Computed values

* MgHfN2 in R-3m: rVV10 calculated minimum direct energy gap 2.374 eV
* Bi3SbO2Te4 in Cm, lattice parameters set to Bi3SbO2Se4 values: HISS+SOC calculated minimum direct energy gap 0.513 eV
* Rb2SnCl4Br2 in I4/mmm: RS-DDH calculated minimum direct energy gap 4.584 eV
* Mg2Si in Fm-3m: HSE06 hybrid DFT calculated minimum direct energy gap 2.532 eV [expt.: smallest direct gap = 2.17 eV (roughly, at 77 K, by reflectivity)]
* In2S3 in R-3: HSE06 hybrid DFT calculated minimum direct energy gap 1.558 eV [expt.: In2S3 (β, I41/amd): smallest direct gap = 2.03 eV (300 K, optical)]
* KCaBr3 in Cmcm, -2.25% biaxial strain in the (001) plane: HSE06 hybrid DFT calculated minimum direct energy gap 5.715 eV, strain energy per atom 3.809 meV/atom, average in-plane stress (tensile positive) -0.850 GPa
* Ga3AlP2Sb2 in R3m: CAM-B3LYP+SOC calculated minimum direct energy gap 2.465 eV
* KLa2NbO6 in C2/m, biaxially strained by -1% in the (001) plane: HSE06 hybrid DFT calculated minimum direct energy gap 5.297 eV, strain energy per atom 2.005 meV/atom, average in-plane stress (tensile positive) -2.069 GPa
* Mg5ZnO6 in P-6m2: HSE06 hybrid DFT calculated minimum direct energy gap 4.599 eV, median photon energy hν for optical transitions 12.47 eV
* TiOsTe in F-43m: QSGW calculated minimum direct energy gap 1.096 eV
* rock-salt MgSe in Fm-3m, -2.25% uniaxial strain along [111], other dimensions held: HSE06 hybrid DFT calculated minimum direct energy gap 3.568 eV [expt.: unstrained MgSe (zinc blende, F-43m): band gap = 4.05 eV (300 K)]
* defect chalcopyrite ZnAl2Te4, lattice parameters set to CdAl2Te4 values: HSE06@PBE calculated minimum direct energy gap 2.263 eV